{"formula": "Cs2Ca2H2Cl3F", "sg": "Fmmm", "xc": "GGA-PBEsol", "me* [m0]": 0.62}
{"formula": "Ti4TaRu", "sg": "C2/m, #12", "xc": "MS-PBEl", "N(E) within ~0.4 eV of EF [states/eV per atom]": 1.126}
{"formula": "CaGa2SiN4", "sg": "I-42m, #121", "case": "(100) facet, t_film = 4.9 Å", "xc": "DFT-LDA", "calculated lowest direct bandgap [eV]": 0.219}
{"formula": "LaCuO3", "sg": "P21/c, #14", "xc": "r2SCAN+D4", "cell volume per atom [A^3/atom]": 15, "observed": "LaCuO3 (P4/mmm): volume = 11.59 Å³/atom (diffraction)"}